DFT results

| compound | symmetry | case | functional | remark | result | experiment |
|---|---|---|---|---|---|---|
| monoclinic BaZrAl8 | C2/m, No. 12 | - | DFT-r2SCAN | - | length of lattice vector a 11.88 angstrom; lattice parameter b 4.583 angstrom; c lattice constant 8.118 angstrom; crystallographic density Dx 3.562 g/cm3; ⟨dNN⟩ 2.707 angstrom; interaxial angle β in the conventional cell 110.4 degrees | - |
| trigonal InGaAlP3 | P3m1, No. 156 | - | revPBE | - | electron band mass 0.13 m0 | - |
| In4S3Te3 | Cm | -2% biaxial strain in the (100) plane | PBE+D3(BJ) | - | length of lattice vector a 19.51 angstrom; lattice parameter b 3.953 angstrom; c lattice constant 6.878 angstrom; crystallographic density Dx 5.923 g/cm3; ⟨dNN⟩ 2.605 angstrom; minimum first-shell distance around S 2.450 angstrom | - |
| TaW3Mo2 | Cm | -1% uniaxial strain along [010] | DFT-r2SCAN | - | longest Mo–neighbour distance in the first coordination sphere 2.774 angstrom; average Poisson strain 0.310 % | - |
| hexagonal WSi2 | - | - | DFT (LDA) | without LO-TO splitting | top zone-centre optical mode 425 cm^-1 | WSi2 (I4/mmm): highest zone-centre phonon 450 cm⁻¹ (film, Raman scattering) |
| MoSSe | P-6m2 | +1% biaxial strain in the (0001) plane | PBE0 | - | calculated VBM–CBM gap 1.54 eV | MoSSe (P3m1): band gap 1.96 eV (film, 1 layer, 13 K, scanning tunnelling spectroscopy) |
| Si3As4 | P31c | -3.6% biaxial strain in the (0001) plane, other dimensions held | DFT-PBEsol | - | lowest q = 0 optical phonon frequency ν_opt (minus sign if imaginary) -89.76 cm^-1 | - |
| orthorhombic MnCoPd2 | Pmmm, No. 47 | +1% uniaxial strain along [001] | AM05 | - | density of states within about 0.2 eV of the Fermi energy 0.881 states/eV per atom; ⟨vF⟩ 2.895 10⁵ m/s; spin polarization near EF -60.38 %; maximum spin magnetic moment on a single atom 3.569 μ_B; E_strain 1.041 meV atom⁻¹; longitudinal stress in uniaxial tension (+) or compression (−) 2.414 GPa | - |
| CdHgI4 | C2/m | - | RPBE | doubtful | hole effective mass (harmonic mean over directions) 0.775 m0 | - |
| orthorhombic HfZr2TiO8 | Cmmm, No. 65 | -1% biaxial strain in the (001) plane | DFT-PBE | - | length of lattice vector a 6.744 angstrom; lattice parameter b 6.774 angstrom; c lattice constant 6.414 angstrom; crystallographic density Dx 6.084 g/cm3; ⟨dNN⟩ 2.027 angstrom; minimum first-shell distance around Zr 2.096 angstrom | - |
| tetragonal BaSrHf2O6 | P4/mmm, No. 123 | - | DFT-PBE | - | electron band mass 0.49 m0 | - |
| tetragonal TlAlAs2 | P4/mmm, No. 123 | at 3 GPa | DFT-PBEsol | - | volume change -5.412 % | - |
| CuAu-type NiPt | - | - | revPBE | - | density of states within about 0.2 eV of the Fermi energy 1.492 states/eV per atom; ⟨vF⟩ 3.252 10⁵ m/s; spin polarization near EF -65.14 %; maximum spin magnetic moment on a single atom 0.789 μ_B | Ni0.5Pt0.5 (alloy, Fm-3m): ordered moment 0.28 μB (for Ni, magnetic diffuse neutron scattering) |
| trigonal YLuAl2O6 | P-3m1, No. 164 | +2.4% uniaxial strain along [0001] | DFT-r2SCAN | - | length of lattice vector a 3.384 angstrom; c lattice constant 11.71 angstrom; crystallographic density Dx 5.918 g/cm3; ⟨dNN⟩ 1.941 angstrom; minimum first-shell distance around Al 1.838 angstrom; longest Al–neighbour distance in the first coordination sphere 1.954 angstrom | - |
| trigonal Na2PdC2 | P-3m1, No. 164 | +1% biaxial strain in the (0001) plane | DFT-PBEsol | - | calculated VBM–CBM gap 0.71 eV | unstrained Na2PdC2 (P-3m1): smallest direct gap 2.09 eV (powder, diffuse reflectance) |
| InAlSb2 | Cm | -2% uniaxial strain along [001] | DFT-PBEsol | - | calculated VBM–CBM gap 0.49 eV | - |
| rhombohedral VWCN | R3m, No. 160 | +1% uniaxial strain along [0001] | DFT-PBEsol | - | density of states within about 0.2 eV of the Fermi energy 0.437 states/eV per atom; ⟨vF⟩ 4.602 10⁵ m/s; E_strain 0.938 meV atom⁻¹; longitudinal stress in uniaxial tension (+) or compression (−) 3.334 GPa | - |
| L10 FePd | - | - | DFT-PBE | - | length of lattice vector a 2.709 angstrom; c lattice constant 3.772 angstrom; crystallographic density Dx 9.737 g/cm3; ⟨dNN⟩ 2.688 angstrom | a = 2.73, c = 3.73 Å (L1_0, small primitive tetragonal cell) |
| orthorhombic LiCaCu4 | Cmmm, No. 65 | - | AM05 | - | lowest q = 0 optical phonon frequency ν_opt (minus sign if imaginary) 98.16 cm^-1 | - |
| orthorhombic B6N5P | Amm2, No. 38 | - | rev-vdW-DF2 | - | electron band mass 0.43 m0 | - |
| monoclinic In6Ga2Te3Se5 | Pm, No. 6 | -1% biaxial strain in the (001) plane | HSE06@PBE | - | calculated VBM–CBM gap 0.97 eV | - |
| elpasolite Cs2NaInCl6 | - | - | DFT-PBE | doubtful | hole effective mass (harmonic mean over directions) 1.644 m0 | - |
| orthorhombic LiAgAsCl | Pmmn, No. 59 | - | DFT-PBEsol | - | average volume per atom 19.7 Å³ per atom | - |
| orthorhombic PbF2 | P212121, No. 19 | - | DFT-PBEsol | doubtful | hole effective mass (harmonic mean over directions) 2.996 m0 | - |